PBEsol+D3(BJ) gives Cd3ZnS2Se2 in Cmm2 a directional harmonic mean hole mass ⟨1/mh*⟩⁻¹ of 0.227 m_e.
r2SCAN predicts that GeSiS4 in I-4 has an average volume per atom of 23.2 Å³ per atom.
r2SCAN gives RuWO5 in P4/nmm (remark: doubtful: it includes the strain energy of another functional's geometry) a ΔHf of -1.50 eV/atom.
GLLB-SC gives Ge3HfO8 in Immm a me* of 0.32 m_e.
PBEsol predicts that Zn2SSe in R3m ([0001] axis strained uniaxially by +2.4%) has a mean strain normal to the load axis of -0.578 %.
r²SCAN+D3(BJ) gives AlB7As8 in Pmm2 a me* of 0.33 m_e.
GW (G0W0@PBE) gives lithium aluminum disulfide in P3m1 a calculated VBM–CBM gap of 3.29 eV.
PBEsol gives Mg3Se2Te in P3m1 a lattice parameter a of 4.331 Å, a c-axis lattice parameter of 20.97 Å, a mass density of 3.496 g/cm3, a ⟨dNN⟩ of 2.604 Å, a minimum first-shell distance around Mg of 2.573 Å and a distance from Mg to its farthest first-shell neighbor of 2.794 Å.
PW91 predicts that a sheet of PtO2 (-0.8% biaxial strain in its plane) has a lowest optical phonon frequency at Γ (imaginary shown as negative) of 497.0 cm^-1.
PET-MAD-S 1.6 (machine-learned potential) gives Pb4Sn3S5Se2 in R3m (-3% (0001) biaxial strain) a strain energy per atom of 10.27 meV atom⁻¹ and a mean in-plane normal stress in the tension-positive convention of -2.055 GPa.
LDA gives Pb2TeS in Fmmm an average volume per atom of 26.8 Å³ per atom.
PBE predicts that ScPb2SbO6 in Fm-3m (-1.5% (111) biaxial strain) (remark: doubtful: the cells may differ in a second way, such as a distortion that only some of them made, so their differences needn't come from the stated change) has a lattice parameter a of 8.164 Å, a mass density of 8.273 g/cm3, a ⟨dNN⟩ of 2.147 Å, a minimum first-shell distance around Sb of 1.996 Å, a distance from Sb to its farthest first-shell neighbor of 1.996 Å and a relative change in the (111) interplanar spacing of 1.944 %. When unstrained ScPb2SbO6 (double perovskite, Fm-3m) is measured, a = 8.105 Å.
PBE gives LiCuCl2 in P4/mmm a me* of 0.30 m_e.
PBE predicts that RuCoNiSi6 in Imm2 has an average volume per atom of 13.7 Å³ per atom.
PET-OMat-S (machine-learned potential) predicts that HfWB in P3m1 has a VRH shear modulus G of 76.54 GPa, a Hill-averaged Young's modulus of 201.9 GPa, an elastic stiffness coefficient c11 of 331.9 GPa, an elastic stiffness coefficient c12 of 109.5 GPa, an elastic stiffness coefficient c13 of 116.4 GPa and an elastic stiffness coefficient c33 of 327.7 GPa.
PBEsol gives anatase (titania) a mass density of 3.896 g/cm3, a ⟨dNN⟩ of 1.930 Å, a lattice parameter a of 3.773 Å, a c-axis lattice parameter of 9.564 Å and a shortest Ti–X distance (X any atom) of 1.930 Å. When it is measured, the density is 3.84 g/cm³ (anatase) and a = 3.79, c = 9.51 Å (anatase).
PBE+D3 predicts that ceria (CeO2) in Fm-3m (-1% biaxial strain in the (001) plane) has an average volume per atom of 13.3 Å³ per atom. In experiments on unstrained CeO2 (Fm-3m), the volume is 13.20 Å³/atom (diffraction).
MACE-MPA-0 (machine-learned potential) predicts that MnFeCo in P3m1 ([11-20] axis strained uniaxially by +1.6%) has an average volume per atom of 10.8 Å³ per atom.
SevenNet-l3i5+D3(BJ) (machine-learned potential) predicts that ScCu2AlO4 in C2/m has a lowest optical phonon frequency at Γ (imaginary shown as negative) of 97.83 cm^-1.
PBE gives Cu2NBr in P3m1 (on the lattice of Ni2NBr) a density of states within about 0.2 eV of the Fermi energy of 1.004 states/eV per atom, a mean Fermi velocity ⟨vF⟩ of 2.195 10⁵ m/s, a near-EF spin polarization of -20.27 % and a highest spin magnetic moment among all atomic sites of 0.193 Bohr magnetons.
rev-vdW-DF2 gives SnGe3Se4 in Pm (+1.12% [010]/[001] shear strain) a ⟨dNN⟩ of 2.614 Å, a minimum first-shell distance around Se of 2.562 Å and a distance from Se to its farthest first-shell neighbor of 2.802 Å.
PBEsol gives Cu2InAlO4 in R-3m ([0001] axis strained uniaxially by +1%) (remark: doubtful) a mean strain normal to the load axis of -0.393 %.
PBEsol gives a freestanding sheet of WMoS4 a calculated VBM–CBM gap of 0.00 eV.
PBE predicts that YbScSi2 in Amm2 (+0.75% (100) biaxial strain) has an average volume per atom of 20.7 Å³ per atom.
PBEsol predicts that LaYAl2O6 in I-42m (ε_biax = +2.4% in the (001) plane, all other strains zero) has a me* of 0.67 m_e.
PBEsol gives cadmium metagermanate in R-3c (+1% (0001) biaxial strain) a directional harmonic mean hole mass ⟨1/mh*⟩⁻¹ of 1.984 m_e, a strain energy per atom of 2.584 meV atom⁻¹ and a mean in-plane normal stress in the tension-positive convention of 4.264 GPa.
PBEsol predicts that SrAu2S4 in I41/a has a me* of 0.99 m_e.
PBE gives ScTaGe4 in F222 ([100] axis strained uniaxially by -0.8%) a calculated VBM–CBM gap of 0.00 eV.
GW (G0W0@PBE) gives cubic perovskite PbSnO3 in Pm-3m (at 4 GPa, started as Pmmm) a calculated lowest direct bandgap of 4.253 eV. Experiment gives PbSnO3 (Fd-3m) at ambient pressure a band gap of 2.8 eV (powder, UV-vis diffuse reflectance).
r2SCAN predicts that spinel CuCrTiS4 in Imma (+0.5% (100) biaxial strain) has a density of states within about 0.4 eV of the Fermi energy of 0.156 states/eV per atom, a near-EF spin polarization of 20.62 %, a highest spin magnetic moment among all atomic sites of 2.986 Bohr magnetons, a strain energy per atom of 0.428 meV atom⁻¹ and a mean in-plane normal stress in the tension-positive convention of 0.899 GPa.
SevenNet-0 (machine-learned potential) predicts that HfNi5 in F-43m has a ΔHf of -0.36 eV/atom.
PBE predicts that SnSi5C3Ge3 in P3m1 (remark: doubtful) has a density of states within about 0.4 eV of the Fermi energy of 0.276 states/eV per atom.